* otavite (CdCO3), under uniaxial strain of +0.75% in the [0001] direction: HSE06 calculated energy band gap 4.77 eV
* BN (Fmm2, #42), 2 GPa: HSE06@PBE calculated energy band gap 4.35 eV; vs experimental value: BN (hexagonal, P63/mmc) at ambient pressure: band gap = 5.9 eV (direct)
* PbGaSnH (P3m1): r2SCAN calculated energy band gap 0.00 eV
* rocksalt CaSe, 2 GPa: PBE calculated energy band gap 1.89 eV; vs experimental value: CaSe (NaCl structure, Fm-3m) at ambient pressure: band gap = 3.85 eV (2 K, indirect, X-Gamma)
* ordered Sn0.375Si0.625 (P-4m2, #115), same cell size and shape as Ge3Si5: r2SCAN calculated energy band gap 0.00 eV
* antifluorite Na2Se, biaxial ε∥ = +1%, (001) plane: GW (G0W0@PBE) calculated energy band gap 3.62 eV
* ordered Cs0.75K0.25H (Pm-3m, #221): LDA calculated energy band gap 0.96 eV
* tetragonal TiH2, 7.5 GPa: LDA (VWN) calculated energy band gap 0.00 eV; vs experimental value: TiH2 (phase not stated) at ambient pressure: band gap = 0 eV (a metal, no gap)
* Cd2SeS (P-4m2): PBEsol calculated energy band gap 0.68 eV
* cubic BSb: HSE06@PBE calculated energy band gap 1.23 eV
* MgZnO2 (R-3m), +1.5% biaxial strain in the (11-20) plane: GLLB-SC calculated energy band gap 4.63 eV; vs experimental value: MgZnO2 (alloy, P63mc): band gap = 4.5 eV (film)
* K4IF3 (Pm-3m): PBEsol calculated energy band gap 4.52 eV
* PtS (P42/mmc, #131), 3 GPa: PBEsol (remark: doubtful) calculated energy band gap 0.57 eV; vs experimental value: PtS (tetragonal, B17, P42/mmc) at ambient pressure: optical gap = 0.8 eV (polycrystal)
* antifluorite Li2Se, under uniaxial strain of -1.6% in the [001] direction: HSE06@PBE calculated energy band gap 3.68 eV
* CdBeSSe (P3m1, #156): GW (G0W0@PBE) calculated energy band gap 2.06 eV
* AlYN2 (P3m1, #156), +3% biaxial (0001) strain at constant perpendicular cell length: HSE06@PBE calculated energy band gap 2.75 eV
* RbYS2 (R-3m): HSE06@PBE calculated energy band gap 3.31 eV; vs experimental value: RbYS2 (R-3m): band gap = 4.04 eV (doped, band edge in photoluminescence excitation)
* cubic ZnSe: B3PW91 calculated energy band gap 2.56 eV; vs experimental value: band gap = 2.6 eV (300 K)
* ordered MgTe0.25Se0.75 (Cm, #8): LDA calculated energy band gap 1.94 eV
* zincblende InP (F-43m, #216), under uniaxial strain of -3% in the [001] direction: GW (G0W0@LDA) calculated energy band gap 1.18 eV; vs experimental value: unstrained InP (cubic (-43m), F-43m): band gap = 1.35 eV
* AlIn2As3 (I-4m2, #119): PBE0 calculated energy band gap 1.71 eV
* rock-salt CaTe (Fm-3m), +2% biaxial strain in the (001) plane: HSE06@PBE calculated energy band gap 2.42 eV; vs experimental value: unstrained CaTe (Fm-3m): optical gap = 4.1 eV
* α-Li2O, 2 GPa: HSE06 calculated energy band gap 6.65 eV; vs experimental value: Li2O (Fm-3m) at ambient pressure: optical gap = 6.6 eV (optical absorption)
* 2H-SiC (P63mc, #186), 5 GPa: optB88-vdW calculated energy band gap 2.41 eV; vs experimental value: SiC (2H, P63mc) at ambient pressure: band gap = 3.2 eV
* AuCs (Pm-3m, #221), under uniaxial strain of -2.4% in the [001] direction: HSE06@PBE calculated energy band gap 0.98 eV; vs experimental value: unstrained AuCs (Pm-3m): optical gap = 2.6 eV (optical absorption)
* B3 AlAs, 4 GPa: r2SCAN calculated energy band gap 1.73 eV; vs experimental value: AlAs (zinc blende, F-43m) at ambient pressure: band gap = 2.15 eV (300 K, indirect)
* K2Te (Fm-3m, #225): RPBE calculated energy band gap 2.46 eV
* B2NP (P-4m2, #115), under uniaxial strain of +0.5% in the [001] direction: r2SCAN calculated energy band gap 0.72 eV
* AgNCO (R3m, #160): PBEsol calculated energy band gap 1.70 eV
* rhombohedral KO3Nb (R3m): r2SCAN calculated energy band gap 2.58 eV
* Al3RuNi2 (P-3m1, #164): LDA calculated energy band gap 0.00 eV
* Ga2AlN3 (P3m1), +3% biaxial strain in the (0001) plane, other dimensions held: PBE0@PBE calculated energy band gap 3.78 eV; vs experimental value: Ga2AlN3 (alloy, P63mc): band gap = 4.09 eV (film, photoluminescence peak)